{"compound": "CuZr", "space_group": "Pm-3m", "method": "PBE", "mean Fermi velocity [10⁵ m/s]": 2.965}
{"compound": "NiAuSn8", "space_group": "C222", "system": "+1% biaxial strain in the (001) plane", "method": "MACE-MPA-0 (machine-learned potential)", "energy relative to the unstrained cell [meV/atom]": 1.342, "mean in-plane stress, positive in tension [GPa]": 0.862}
{"compound": "SnSe", "system": "sheet, +1% biaxial strain in its plane", "method": "PBEsol", "remark": "doubtful: the k-points may have missed a band edge, or a crossing of bands", "ionization energy [eV]": 4.3}
{"compound": "HgIn2Se4 (mercury indium selenide)", "space_group": "Aem2", "method": "PBE", "mean electron mass [m_e]": 0.08}
{"compound": "BaSrZrNbO6", "space_group": "F-43m", "method": "PBE", "remark": "doubtful: it includes the strain energy of another functional's geometry", "energy of formation [eV/atom]": -3.0}
{"compound": "SbBiN2O", "space_group": "Cc", "system": "+1.8% shear strain between [010] and [001]", "method": "r²SCAN", "calculated band gap [eV]": 0.5}
{"compound": "Al2CO (aluminum monoxycarbide)", "space_group": "P-6m2", "system": "at 6 GPa", "method": "PBEsol", "lattice constant a [Å]": 3.413, "lattice constant c [Å]": 4.034, "density [g/cm³]": 3.345, "mean distance to the nearest neighbour [Å]": 1.971, "shortest distance from Al to its first shell of neighbours [Å]": 1.971, "longest distance from Al to its first shell of neighbours [Å]": 2.017, "experimental value": "Al2CO (wurtzite, P63mc) at ambient pressure: density = 3.09 g/cm³ (X-ray density)"}
{"compound": "AlB2-type magnesium diboride", "system": "+3% uniaxial strain along [1-100]", "method": "PBE", "mean transverse strain [%]": -0.335}
{"compound": "Zr2MoN3", "space_group": "P-3m1", "method": "WC", "calculated band gap [eV]": 0.0}
{"compound": "Ta3CN2", "space_group": "Amm2", "method": "r²SCAN", "energy of formation [eV/atom]": -1.1}
{"compound": "W2SSe3", "system": "2D slab, +1.6% uniaxial strain in its plane, at right angles to a shortest lattice vector", "method": "LDA", "remark": "doubtful", "ionization energy [eV]": 5.7}
{"compound": "Zr6FeTe2", "space_group": "P-62m", "system": "+3% biaxial strain in the (0001) plane", "method": "PBEsol", "calculated band gap [eV]": 0.0}
{"compound": "WMo7N8", "space_group": "Cm", "system": "+3% biaxial strain in the (010) plane", "method": "r²SCAN", "volume [Å³/atom]": 11}
{"compound": "Ga2TeSe", "space_group": "P-6m2", "system": "P-6m2 order with 30% unlike pairs", "method": "PBE+D3(BJ)", "volume [Å³/atom]": 27}
{"compound": "Ir4ZnAlB4", "space_group": "C2/m", "method": "PET-MAD-S 1.6 (machine-learned potential)", "remark": "doubtful: it relaxed to a cell whose proportions differ from the given one's by over 8%", "energy of formation [eV/atom]": -0.4}
{"compound": "HfRuV2S8", "space_group": "P2/m", "method": "MACE-MPA-0 (machine-learned potential)", "bulk modulus [GPa]": 77}
{"compound": "MgEuAg", "space_group": "Pnma", "method": "PBE+U", "lattice constant a [Å]": 7.762, "lattice constant b [Å]": 4.741, "lattice constant c [Å]": 8.934, "experimental value": "a = 7.774, b = 4.63, c = 8.988 Å (X-ray diffraction, on the paper's own axes)"}
{"compound": "wurtzite gallium phosphide", "method": "GLLB-SC", "calculated smallest direct gap [eV]": 2.142, "experimental value": "GaP (wurtzite, P63mc): band gap = 2.13 eV (nanostructure, 4 K)"}
{"compound": "MnFePd3Pt3", "space_group": "P2/m", "method": "revTPSS", "net moment [μB/atom]": 1.1}
{"compound": "FeCoC2O6", "space_group": "R-3", "system": "-1.6% biaxial strain in the (0001) plane", "method": "SevenNet-l3i5 (machine-learned potential)", "energy relative to the unstrained cell [meV/atom]": 3.617, "mean in-plane stress, positive in tension [GPa]": -3.682}
{"compound": "MgSiN2 (magnesium silicon nitride)", "space_group": "R3m", "system": "-1.5% biaxial strain in the (0001) plane", "method": "PET-OMat-S+D3(BJ) (machine-learned potential)", "remark": "without LO-TO splitting", "top optical phonon [cm-1]": 1058, "experimental value": "unstrained MgSiN2 (wurtzite-derived orthorhombic, Pna21): highest zone-centre phonon = 1026 cm⁻¹ (powder, Raman)"}
{"compound": "VSbO2Se2", "space_group": "Cmmm", "method": "PBEsol", "net moment [μB/atom]": 0.0}
{"compound": "NaSnSb", "space_group": "P63mc", "method": "RPBE", "bulk modulus [GPa]": 21}
{"compound": "HfTi3O8", "space_group": "P-42m", "system": "on the lattice of HfZr3O8", "method": "PBEsol", "mean distance to the nearest neighbour [Å]": 1.950, "mean distance from the Ti site to its first shell of neighbours [Å]": 2.114}
{"compound": "C (carbon)", "space_group": "Fd-3m", "method": "PBEsol", "lattice constant a [Å]": 3.551, "density [g/cm³]": 3.563, "mean distance to the nearest neighbour [Å]": 1.538, "shortest distance from C to its first shell of neighbours [Å]": 1.538, "longest distance from C to its first shell of neighbours [Å]": 1.538, "experimental value": "a = 3.567 Å (diamond, 298 K, natural specimen, X-ray diffraction), density = 3.5 g/cm³ (diamond, CVD)"}
{"compound": "Li4PdCdPb2", "space_group": "R3m", "method": "PET-OMAD-S (machine-learned potential)", "remark": "without LO-TO splitting", "top optical phonon [cm-1]": 318}
{"compound": "TiTaAgCu2", "space_group": "I4mm", "method": "LAK", "density of states within about 0.2 eV of the Fermi level [states/eV per atom]": 0.986}
{"compound": "Al2AsSb", "space_group": "R3m", "system": "-1% biaxial strain in the (11-20) plane", "method": "PBE", "volume [Å³/atom]": 26}
{"compound": "Pb4C3Ge", "space_group": "P-4m2", "system": "+3% biaxial strain in the (001) plane, other dimensions held", "method": "revPBE+D3(BJ)", "remark": "doubtful", "density of states within about 0.2 eV of the Fermi level [states/eV per atom]": 0.215, "energy relative to the unstrained cell [meV/atom]": 16.20}
{"compound": "Li2CoCl4", "space_group": "Cmmm", "system": "+0.5% uniaxial strain along [010]", "method": "PBEsol", "remark": "doubtful: the gap is so narrow that the bands may be crossed or inverted", "calculated band gap [eV]": 0.1}
{"compound": "In5P3Sb2", "space_group": "I-4m2", "method": "PBEsol", "volume [Å³/atom]": 29}
{"compound": "In3GaN4", "space_group": "P-43m", "method": "HSEsol", "calculated smallest direct gap [eV]": 0.776}